When stannite Cu2CdSnSe4 (space group I-42m) (-3% uniaxial strain along [100]) is calculated with r²SCAN, the c is 11.61 Å, the density ρ is 5.724 g/cm³, the mean nearest-neighbour distance is 2.467 Å, the shortest Cu–X distance (X in the first shell) is 2.416 Å, the longest center-to-vertex distance in the Cu coordination polyhedron is 2.419 Å and the average transverse strain is 1.238 %. Experiment gives unstrained Cu2CdSnSe4 (tetragonal, I-42m) c = 11.39 Å and a density of 5.75 g/cm³.
When tetragonal RuMo$_{2}$Ti$_{2}$ (space group I4/mmm, tetragonal) (uniaxial strain ε = -2.4% along [100]) is calculated with r²SCAN, the c is 15.81 Å, the density ρ is 8.600 g/cm³, the mean nearest-neighbour distance is 2.652 Å, the shortest Ru–X distance (X in the first shell) is 2.660 Å, the longest center-to-vertex distance in the Ru coordination polyhedron is 2.660 Å and the average transverse strain is 0.541 %.
We ran HSE on Br2Ca2FH (space group No. 115) (remark: doubtful: two programs disagree under PBEsol) and found that its c is 8.837 Å.
We ran r²SCAN on tetragonal InAu$_{3}$Ni (space group I4mm, tetragonal) (biaxial ε$_{∥}$ = -1%, (100) plane) and found that its c is 17.08 Å, its density ρ is 15.01 g/cm³, its mean nearest-neighbour distance is 2.754 Å, its shortest Au–X distance (X in the first shell) is 2.642 Å, its longest center-to-vertex distance in the Au coordination polyhedron is 3.268 Å and its strain perpendicular to the (100) plane is 2.101 %.
We ran r2SCAN+D3(BJ) on trigonal MoZrHfS$_{6}$ (space group P$\bar{3}$1c, trigonal) and found that its c is 11.60 Å.
When monoclinic C$_{10}$H$_{5}$F$_{5}$Fe (space group P2$_{1}$/m, monoclinic) (3 GPa) is calculated with HSE06+D3 (remark: doubtful: two programs disagree under rVV10), the c is 6.893 Å and the volumetric strain is -14.48 %. In experiments on C10H5F5Fe (P21/m), a = 6.632, b = 10.479, c = 7.011 Å (single crystal, 100 K, single-crystal X-ray diffraction, on the paper's own axes).
We ran r²SCAN on rhombohedral Ni$_{5}$Ba$_{6}$O$_{15}$ (space group R32, rhombohedral) (biaxial ε$_{∥}$ = +2%, (10$\bar{1}$0) plane) and found that its c is 12.99 Å, its density ρ is 6.067 g/cm³, its mean nearest-neighbour distance is 2.049 Å, its shortest Ni–X distance (X in the first shell) is 1.841 Å, its longest center-to-vertex distance in the Ni coordination polyhedron is 2.180 Å and its strain perpendicular to the (10$\bar{1}$0) plane is -1.483 %. As measured, unstrained Ni5Ba6O15 (R32) has a = 9.889, c = 12.867 Å (single crystal, single-crystal X-ray diffraction).
We ran r²SCAN on rutile vanadium(IV) oxide (space group P4$_{2}$/mnm, tetragonal) (uniaxial strain ε = -3% along [110]) and found that its c is 2.869 Å, its density ρ is 4.798 g/cm³, its mean nearest-neighbour distance is 1.894 Å, its shortest O–X distance (X in the first shell) is 1.872 Å, its longest center-to-vertex distance in the O coordination polyhedron is 1.927 Å and its average transverse strain is 0.514 %. In experiments on unstrained VO2 (C4 (rutile type), P42/mnm), the density is 4.65 g/cm³. In experiments on unstrained VO2 (VO2 (R), rutile, P42/mnm), a = 4.554, c = 2.85 Å.
We ran HSE on orthorhombic CZGeS (space group Ama2, orthorhombic) (biaxial ε$_{∥}$ = -3%, (001) plane) (remark: doubtful: the cell may not be fully relaxed) and found that its c is 11.08 Å, its density ρ is 4.374 g/cm³, its mean nearest-neighbour distance is 2.257 Å, its shortest Ge–X distance (X in the first shell) is 2.190 Å, its longest center-to-vertex distance in the Ge coordination polyhedron is 2.287 Å and its strain perpendicular to the (001) plane is 5.051 %. When unstrained Cu2ZnGeS4 (orthorhombic wurtz-stannite, Pmn21) is measured, the density is 4.35 g/cm³ (calculated from X-ray cell).
We ran GGA-PBEsol on V3Mn4Si (space group R-3m) (+1% uniaxial strain along [1-100]) and found that its c is 19.56 Å, its density ρ is 7.380 g/cm³, its mean nearest-neighbour distance is 2.419 Å, its shortest V–X distance (X in the first shell) is 2.406 Å, its longest center-to-vertex distance in the V coordination polyhedron is 2.870 Å and its average transverse strain is -0.291 %.
We ran r2SCAN+D3(BJ) on alpha-selenious anhydride (uniaxial strain ε = -1.2% along [100]) and found that its c is 5.070 Å, its density ρ is 4.250 g/cm³, its mean nearest-neighbour distance is 1.694 Å, its shortest O–X distance (X in the first shell) is 1.638 Å, its longest center-to-vertex distance in the O coordination polyhedron is 1.808 Å and its average transverse strain is 0.409 %. When unstrained SeO2 (selenolite, tetragonal, P42/mbc) is measured, the density is 4.161 g/cm³ (299 K, X-ray diffraction). When unstrained SeO2 (tetragonal, P42/mbc) is measured, a = 8.37, c = 5.062 Å.
We ran r²SCAN on tetragonal Pd$_{2}$Ta$_{5}$ (space group I4/mmm, tetragonal) (uniaxial strain ε = +1.2% along [100]) and found that its c is 22.14 Å, its density ρ is 15.43 g/cm³, its mean nearest-neighbour distance is 2.777 Å, its shortest Ta–X distance (X in the first shell) is 2.720 Å, its longest center-to-vertex distance in the Ta coordination polyhedron is 3.332 Å and its average transverse strain is -0.447 %.
We ran r2SCAN+D3(BJ) on monoclinic C$_{4}$H$_{21}$NO$_{6}$ (space group P2$_{1}$/m, monoclinic) (2 GPa) and found that its c is 8.232 Å, its density ρ is 1.357 g/cm³, its mean nearest-neighbour distance is 1.032 Å, its shortest O–X distance (X in the first shell) is 0.986 Å and its longest center-to-vertex distance in the O coordination polyhedron is 1.042 Å. Experimentally, C4H21NO6 (P21/m) has a = 7.861, b = 8.145, c = 8.684 Å (single crystal, 190 K, single-crystal X-ray diffraction, on the paper's own axes).
We ran r²SCAN on tetragonal Ni$_{2}$Fe$_{3}$ (space group P4/mmm, tetragonal) (uniaxial strain ε = -0.8% along [100]) and found that its c is 18.12 Å, its density ρ is 8.382 g/cm³, its mean nearest-neighbour distance is 2.486 Å, its shortest Fe–X distance (X in the first shell) is 2.486 Å, its longest center-to-vertex distance in the Fe coordination polyhedron is 2.633 Å and its average transverse strain is 0.219 %.
When monoclinic C$_{2}$H$_{6}$Cd (space group P2$_{1}$/c, monoclinic) is calculated with r2SCAN+D3(BJ) (remark: doubtful), the c is 7.523 Å.
When Sr3Ta2O8 (space group R-3m) (+1% uniaxial strain along [1-100]) is calculated with r²SCAN, the c is 20.09 Å, the density ρ is 6.048 g/cm³, the mean nearest-neighbour distance is 1.993 Å, the shortest O–X distance (X in the first shell) is 1.836 Å, the longest center-to-vertex distance in the O coordination polyhedron is 1.863 Å and the average transverse strain is -0.258 %.
When tetragonal Ni$_{3}$CoY$_{2}$Si$_{4}$ (space group P$\bar{4}$m2, tetragonal) (biaxial ε$_{∥}$ = +1.5%, (100) plane) is calculated with GGA-PBEsol, the c is 9.644 Å, the density ρ is 5.963 g/cm³, the mean nearest-neighbour distance is 2.434 Å, the shortest Y–X distance (X in the first shell) is 2.986 Å, the longest center-to-vertex distance in the Y coordination polyhedron is 3.139 Å and the strain perpendicular to the (100) plane is -1.067 %.
When monoclinic CaO$_{4}$ (space group P2/m, monoclinic) is calculated with r2SCAN+D3(BJ) (remark: doubtful: two programs disagree under rev-vdW-DF2), the c is 6.050 Å.
We ran HSE on trigonal Zn$_{6}$STe$_{5}$ (space group P3m1, trigonal) (biaxial ε$_{∥}$ = -1.5%, (10$\bar{1}$0) plane) and found that its c is 20.64 Å, its density ρ is 5.458 g/cm³, its mean nearest-neighbour distance is 2.559 Å, its shortest Zn–X distance (X in the first shell) is 2.333 Å, its longest center-to-vertex distance in the Zn coordination polyhedron is 2.640 Å and its strain perpendicular to the (10$\bar{1}$0) plane is 1.187 %.
We ran r²SCAN on tetragonal SnPt$_{4}$Sc$_{5}$ (space group P4/mmm, tetragonal) (uniaxial strain ε = +0.8% along [100]) (remark: doubtful: the k-mesh, or the interpolation on it, may be too coarse) and found that its c is 17.62 Å, its shortest Sc–X distance (X in the first shell) is 2.838 Å and its average transverse strain is -0.330 %.
We ran GGA-PBEsol on Ni2P2U (space group No. 129) (remark: doubtful) and found that its c is 8.756 Å.
We ran r²SCAN on tetragonal Al$_{2}$CuNiRu$_{2}$ (space group P4mm, tetragonal) (uniaxial strain ε = -1% along [100]) and found that its c is 17.30 Å, its density ρ is 8.343 g/cm³, its mean nearest-neighbour distance is 2.523 Å, its shortest Ni–X distance (X in the first shell) is 2.463 Å, its longest center-to-vertex distance in the Ni coordination polyhedron is 2.972 Å and its average transverse strain is 0.383 %.
When Mn3WO6 (space group R-3) (-0.5% uniaxial strain along [11-20]) is calculated with r²SCAN (remark: not the ground state), the c is 10.47 Å, the density ρ is 6.236 g/cm³, the mean nearest-neighbour distance is 1.972 Å, the shortest O–X distance (X in the first shell) is 1.932 Å, the longest center-to-vertex distance in the O coordination polyhedron is 2.345 Å and the average transverse strain is 0.208 %. In experiments on unstrained Mn3WO6 (R-3), a = 8.893, c = 10.478 Å (diffraction).
We ran r²SCAN on tetragonal Tl$_{2}$NaKCl$_{8}$ (space group I$\bar{4}$, tetragonal) (uniaxial strain ε = -2% along [100]) and found that its c is 15.07 Å, its density ρ is 3.673 g/cm³, its mean nearest-neighbour distance is 2.556 Å, its shortest K–X distance (X in the first shell) is 3.085 Å, its longest center-to-vertex distance in the K coordination polyhedron is 3.259 Å and its average transverse strain is 0.747 %.
When chalcopyrite cadmium silicon diarsenide (space group I$\bar{4}$2d, tetragonal) (biaxial ε$_{∥}$ = -1.5%, (100) plane) is calculated with HSE, the c is 10.78 Å, the density ρ is 5.117 g/cm³, the mean nearest-neighbour distance is 2.421 Å, the shortest Si–X distance (X in the first shell) is 2.347 Å, the longest center-to-vertex distance in the Si coordination polyhedron is 2.354 Å and the strain perpendicular to the (100) plane is 1.463 %. When unstrained CdSiAs2 (chalcopyrite, I-42d) is measured, a = 5.884, c = 10.882 Å (298 K) and the density is 5.12 g/cm³ (298 K, X-ray).
When tetragonal Ti$_{5}$Te$_{4}$ (space group I4/m, tetragonal) (uniaxial strain ε = -3% along [110]) is calculated with r²SCAN, the c is 3.787 Å, the density ρ is 6.441 g/cm³, the mean nearest-neighbour distance is 2.776 Å, the shortest Te–X distance (X in the first shell) is 2.764 Å, the longest center-to-vertex distance in the Te coordination polyhedron is 2.894 Å and the average transverse strain is 1.011 %. When unstrained Ti5Te4 (Ti5Te4 type, tI18, I4/m) is measured, a = 10.16, c = 3.772 Å.
We ran r2SCAN+D3(BJ) on monoclinic C$_{2}$H$_{12}$Tl$_{2}$N$_{2}$ (space group P2$_{1}$/c, monoclinic) (remark: doubtful) and found that its c is 11.46 Å and its conventional unit cell angle β is 114.4 degrees.
When Ti2RuSi2 (space group P4/mbm) (-1.6% uniaxial strain along [100]) is calculated with r²SCAN, the c is 3.857 Å, the density ρ is 5.807 g/cm³, the mean nearest-neighbour distance is 2.446 Å, the shortest Ti–X distance (X in the first shell) is 2.561 Å, the longest center-to-vertex distance in the Ti coordination polyhedron is 3.228 Å and the average transverse strain is 0.585 %.
When rhombohedral HfBi$_{2}$PbO$_{6}$ (space group R3, rhombohedral) is calculated with r²SCAN (remark: doubtful: two programs disagree under PBEsol), the c is 14.92 Å.
We ran r²SCAN on orthorhombic In$_{5}$CuNi$_{2}$ (space group Imm2, orthorhombic) (8 GPa) and found that its c is 22.76 Å, its density ρ is 8.785 g/cm³, its mean nearest-neighbour distance is 2.646 Å, its shortest In–X distance (X in the first shell) is 2.575 Å, its longest center-to-vertex distance in the In coordination polyhedron is 3.143 Å and its volumetric strain is -9.495 %.
We ran r²SCAN on Pd3Au2Ga2 (space group C2/m) (-2% uniaxial strain along [001]) and found that its c is 7.213 Å.
When orthorhombic Pd$_{2}$TaMg (space group Cmmm, orthorhombic) is calculated with r²SCAN (remark: doubtful), the c is 2.891 Å.